Calculated properties

[SevenNet-0 (machine-learned potential)] LuYLa2O6 (P3m1, trigonal), P3m1-ordered, unlike-pair fraction 40%: atomic volume = 15.0 Å³/atom
[PBE+D3(BJ)] Ga4TeSeS2 (P3m1, trigonal): theoretical smallest valence-to-conduction band gap at the same k-point = 0.354 eV
[SevenNet-0 (machine-learned potential)] LuScO3 (P-3m1, trigonal): atomic volume = 12.0 Å³/atom
[r2SCAN meta-GGA] L12 Ni3Fe (Pm-3m, cubic): net spin moment = 1.32 μB/atom [measured: saturation moment per atom = 1.183 μB (magnetic induction)]
[DFT (PBE)] NiCoFe2 (P4/mmm, tetragonal), uniaxially strained by -1.5% along [100] (remark: doubtful: it includes the strain energy of another functional's geometry): strain energy = 4.808 meV/atom
[LAK] Bi2CuAg5 (Pm, monoclinic): D(E) averaged from about 0.2 eV below to about 0.2 eV above E_F = 0.293 states/eV per atom
[DFT-LDA] Mg2GeSiO6 (R3): hole effective mass (harmonic mean over directions) = 2.173 m_0
[HSE06@PBE] Al6P5As (P-4m2, tetragonal), using the Ga6P5As cell parameters: theoretical smallest valence-to-conduction band gap at the same k-point = 2.173 eV
[DFT (PBE)] Mn2NiZnAl4 (Pmmm), -4.5% biaxial strain in the (001) plane: d_max from Mn to its first coordination shell = 2.682 Å, lattice strain perpendicular to the (001) planes = 7.629 %
[PW91] AuHfTeSe (R3m, rhombohedral), at p = 8 GPa: D(E) averaged from about 0.2 eV below to about 0.2 eV above E_F = 0.591 states/eV per atom, mean Fermi velocity ⟨v_F⟩ = 5.034 10⁵ m/s
[DFT (PBEsol)] Fe3RuSi4 (R3, rhombohedral), under biaxial strain of -0.5% in the (0001) plane: lattice strain perpendicular to the (0001) planes = 0.321 %
[GW (G₀W₀@PBE)] SnGeO4 (Pmn21, orthorhombic): theoretical band gap = 2.09 eV